- hexagonal graphite (carbon): optB88-vdW wavenumber of the lowest-lying optical phonon at the Brillouin zone centre (negative if imaginary) 60.40 cm-1
- Cu₂Sb₂Se₅, isolated sheet, -1% in-plane biaxial strain: PBE average nearest-neighbor distance ⟨dNN⟩ 2.682 Å, out-of-plane distance between the outermost atoms 12.73 Å, minimum first-shell coordination distance d_min of Cu 2.603 Å, first-shell Cu bond distance (max.) 2.647 Å
- SnCdZn₂O₄ [Pm]: PW91 (remark: doubtful: it includes the strain energy of another functional's geometry) enthalpy of formation -1.20 eV per atom
- CrNiTe₂ [P3̄m1], uniaxial strain ε = +1.5% along [112̄0]: PBE theoretical Eg 0.00 eV
- Sc₂AlBN₄ [Pm]: SevenNet-l3i5 (machine-learned potential) volume per atom 10.1 Å3/atom
- AgAuAl [R3m]: SevenNet-l3i5 (machine-learned potential) enthalpy of formation -0.16 eV per atom
- TaTiN2 [P-6]: PET-OMAD-S (machine-learned potential) wavenumber of the lowest-lying optical phonon at the Brillouin zone centre (negative if imaginary) 167.2 cm-1
- In3Sn2 [Fmmm]: LAK theoretical Eg 0.00 eV
- hafnium germanate [I4̄m2]: MS2 enthalpy of formation -2.66 eV per atom
- LiNbS₂ [P6̄m2]: PBEsol volume per atom 15.6 Å3/atom [expt.: LiNbS2 (P63/mmc): volume 15.49 Å³/atom (diffraction)]
- Heusler MnPd₂Sb [Fm3̄m]: r2SCAN+rVV10 DOS within ~0.2 eV of EF 0.334 states/eV per atom, ⟨vF⟩ 6.610 10⁵ m/s, spin polarisation of the electronic states near the Fermi level -6.60 %, highest spin magnetic moment among all atomic sites 4.182 μB [expt.: ordered moment 4.4 μB (for Mn, magnetic and neutron diffraction study)]
- MnFe₃Pt₂Ni₂ [Pmmm]: PBEsol unit-cell parameter a 3.561 Å, b-axis lattice constant 3.717 Å, c 7.479 Å, crystallographic density Dx 12.24 g cm⁻³, average nearest-neighbor distance ⟨dNN⟩ 2.539 Å
- tin(II) oxide, isolated sheet: r²SCAN ionization potential 5.78 eV
- diantimony tritelluride, isolated sheet: PBE+D4 (remark: doubtful) theoretical smallest direct gap 0.933 eV
- rubidium graphite [P6/mmm], (0001) biaxial strain, ε∥ = +3%, ε⊥ = 0: PBE DOS within ~0.2 eV of EF 0.252 states/eV per atom, energy relative to the unstrained structure 46.00 meV/atom, average in-plane stress (σxx + σyy)/2 (tensile > 0) 16.54 GPa
- BiSb₃Se₃Te₃ [R3m]: PBE+D3(BJ) volume per atom 29.2 Å3/atom